Bi3SbS3Te3 (Pm) (uniaxially strained by -1.6% along [010]) was studied in rVV10, where its computed lowest direct bandgap equals 0.373 eV. Within PET-MAD-S 1.6 (machine-learned potential), KTlH2I4 (I422) is found to have a cell volume per atom of 33.8 Å³ per atom. InGa4Al3P8 (R3m) was studied in PET-OMat-S (machine-learned potential), where its heat of formation equals -0.46 eV per atom. Ga2AlP2N (I-4m2) was studied in PBEsol, where its lowest ω_opt(Γ) (< 0 if imaginary) equals 107.4 1/cm. Within r²SCAN+rVV10, HfZr2Pt3Ni3Zn3 (Imm2) (remark: doubtful: the cell and its end members may not have kept one structure) is found to have an excess enthalpy over a mechanical mixture of F-43m HfPtNiZn and F-43m ZrPtNiZn of 0.078 meV per atom. Within LDA+U, MgHgZn2S4 (R3m) (+2.4% biaxial strain in the (0001) plane) is found to have a cell volume per atom of 21.2 Å³ per atom. Within r2SCAN, Ga2Al2P3Sb (Cm) (remark: doubtful) is found to have an electron effective mass of 0.34 m_0. Within PET-OMat-S (machine-learned potential), the zirconium arsenide Zr3As (Pm-3n) (remark: without LO-TO splitting) is found to have an ω_max(Γ) of 225 1/cm. SnSi4C5 (Imm2) was studied in GLLB-SC, where its hole effective mass mh* harmonically averaged over directions equals 0.651 m_0. Within PET-OMat-S (machine-learned potential), Ga4BAs3Sb2 (Cm) is found to have an incompressibility of 60 GPa. SiGe (R-3m) was studied in HSE06, where its computed Eg equals 0.98 eV. When Si0.5Ge0.5 (alloy, amorphous) is measured, the optical gap is 1.43 eV (film, hydrogenated a-Si,Ge:H, about 50 at.% Ge, magnetron sputtered, Tauc plot). sodium hexafluoroantimonate(V) (R-3) (same cell size and shape as NaBiF6) was studied in PBE0@PBE, where its computed Eg equals 8.50 eV. Within rVV10, In4Se3S (R3m) (uniaxially strained by +0.5% along [11-20]) (remark: without LO-TO splitting) is found to have an ω_max(Γ) of 245 1/cm. ScIn3S6 (R3) was studied in WC, where its computed Eg equals 1.31 eV. Within PBEsol, NbRh (P2/m) (at 6 GPa) is found to have a cell volume per atom of 15.0 Å³ per atom. In the lab, NbRh (P4/mmm) at ambient pressure shows a volume of 15.38 Å³/atom (diffraction). the cesium beryllium arsenide CsBeAs (P4/nmm) was studied in r²SCAN+rVV10, where its cell volume per atom equals 24.7 Å³ per atom. Within HISS, PbGe8Si3 (P3m1) is found to have a computed Eg of 0.21 eV. PtSnTe3S (P3m1) was studied in r²SCAN+D3(BJ) (remark: without LO-TO splitting), where its ω_max(Γ) equals 250 1/cm. the potassium magnesium fluoride K3Mg2F7 (I4/mmm) was studied in MS0, where its hole effective mass mh* harmonically averaged over directions equals 3.654 m_0. ZnGePAs (I212121) was studied in r2SCAN, where its cell volume per atom equals 21.2 Å³ per atom. moganite (SiO2) (C2/c) (+1.5% biaxial strain in the (100) plane) was studied in PET-OMat-S (machine-learned potential), where its E_strained − E_unstrained equals 1.100 meV per atom and its average in-plane stress (tensile positive) equals 0.869 GPa. TiNbZn2 intermetallic (P4/mmm) (uniaxially strained by +2% along [100]) was studied in PET-MAD-S 1.6 (machine-learned potential), where its cell volume per atom equals 15.5 Å³ per atom. Within LDA, ZrSn2S5Se (Cm) (remark: doubtful: the gap is so narrow that the bands may be crossed or inverted) is found to have a computed lowest direct bandgap of 0.376 eV. Hf2GeN4 (I-42d) was studied in BEEF-vdW, where its cell volume per atom equals 13.0 Å³ per atom.